Computed values

hexagonal LiI was studied in HSE03, where its calculated smallest direct gap equals 5.261 eV. Experimentally, LiI (P63mc) has an optical gap of 6.12 eV (film, exciton spectrum).

Within LDA, Zr2Nb4C3N3 [P3m1] is found to have a density of states within about 0.4 eV of the Fermi level of 0.288 states/eV per atom.

Within PBEsol, MnP-type NiSi [Pnma] (+0.8% isotropic strain within the (001) plane) is found to have a longest distance from Si to its first shell of neighbours of 2.685 Å and a strain normal to the (001) plane of -0.850 %.

Within PBE, rock-salt TiC is found to have a bulk modulus of 254 GPa. Experimentally, TiC (Fm-3m) has a bulk modulus of 242 GPa (rock-salt).

VAlO3 [R-3] (under biaxial strain of -4.5% in the (0001) plane, other dimensions fixed) was studied in PBEsol, where its density of states within about 0.2 eV of the Fermi level equals 0.330 states/eV per atom, its spin polarisation near the Fermi level equals -90.39 %, its largest spin moment on one atom equals 0.683 μB, its energy relative to the unstrained cell equals 50.43 meV/atom and its mean in-plane stress, positive in tension equals -21.93 GPa.

Within revTPSS, TaNbN2 [Cm] (+2.4% uniaxial strain along [001]) is found to have a density of states within about 0.4 eV of the Fermi level of 0.128 states/eV per atom.

Within rev-vdW-DF2, MnMoAs2Cl2 [Cm] (+0.8% biaxial strain in the (001) plane) is found to have a longest distance from As to its first shell of neighbours of 2.576 Å and a strain normal to the (001) plane of -1.714 %.

Within PET-MAD-S 1.6 (machine-learned potential), NbW4MoC6 [P-6m2] is found to have a bulk modulus of 310 GPa.

hexagonal diamond (C) was studied in GW (G0W0 from PBE), where its calculated smallest direct gap equals 6.647 eV. As measured, C (diamond, Fd-3m) has a smallest direct gap of 7.4 eV (300 K).

matlockite-type LaOCl was studied in PET-OMAD-S (machine-learned potential), where its volume equals 19.7 Å³/atom. When it is measured, the volume is 19.46 Å³/atom (diffraction).

CoPd2NiGe4 [Pm] (under biaxial strain of +2% in the (001) plane, other dimensions fixed) was studied in AM05, where its density of states within about 0.2 eV of the Fermi level equals 0.351 states/eV per atom.

Cd2SSe [P3m1] (+1.5% uniaxial strain along [0001]) was studied in PBEsol, where its energy relative to the unstrained cell equals 1.111 meV/atom and its uniaxial stress, positive in tension equals 0.982 GPa.

WMoN2F2 [P-6m2] was studied in LDA, where its calculated band gap equals 0.00 eV.

In4Ga3ScN8 [Pm] was studied in PBE, where its density equals 6.010 g/cm³, its mean distance to the nearest neighbour equals 2.038 Å, its lattice constant a equals 5.947 Å, its lattice constant b equals 3.435 Å, its lattice constant c equals 11.16 Å and its β of the conventional cell equals 90.05 °.

Mg5ZnS6 [C2/m] was studied in r2SCAN, where its lattice constant a equals 19.00 Å, its lattice constant b equals 3.657 Å, its lattice constant c equals 6.337 Å, its density equals 3.034 g/cm³, its mean distance to the nearest neighbour equals 2.575 Å and its β of the conventional cell equals 109.4 °.

Within PBE, RuIrCu6Al8 [Cmmm] is found to have a lattice constant a of 6.012 Å, a lattice constant b of 23.03 Å, a lattice constant c of 3.111 Å, a density of 6.864 g/cm³, a mean distance to the nearest neighbour of 2.580 Å and a shortest distance from Cu to its first shell of neighbours of 2.573 Å.

Within CHGNet 0.3.0+D3(BJ) (machine-learned potential), InSe [R3m] (-0.75% isotropic strain within the (0001) plane) is found to have a volume of 28.9 Å³/atom.

AlInN2 [P2/m] (P2/m order with 67% unlike pairs) was studied in PBEsol, where its calculated smallest direct gap equals 1.884 eV. Experiment gives Al0.5In0.5N (alloy, wurtzite, P63mc) an optical gap of 2.56 eV (film, sputtered on sapphire, degenerate n-type 10^20-10^21 cm-3, Burstein-Moss shifted).

Ba2Fe4S3Se3 [Amm2] (applied [010]–[001] shear of +3%) was studied in r2SCAN (remark: doubtful), where its density of states within about 0.4 eV of the Fermi level equals 0.536 states/eV per atom.

CoNiAl2 [P4/mmm] (-1.2% isotropic strain within the (100) plane) was studied in EAM (force field), where its volume equals 11.5 Å³/atom.

Within PBE+U, SrGd2Ta2O9 [Cmc2_1] is found to have a volume of 14.1 Å³/atom.

trigonal SrGe2 was studied in PBE, where its volume equals 26.0 Å³/atom. Measurements on it find a volume of 25.11 Å³/atom (diffraction).

Ir2Cu [Fm-3m] was studied in PBEsol, where its density equals 16.71 g/cm³, its mean distance to the nearest neighbour equals 2.436 Å, its lattice constant a equals 5.625 Å and its mean distance from the Ir site to its 6 nearest neighbours equals 2.561 Å.

Within PBEsol, HfCoNiSi2 [C2] is found to have a density of states within about 0.4 eV of the Fermi level of 0.597 states/eV per atom and an energy relative to the I-4m2 order of -12.79 meV/atom.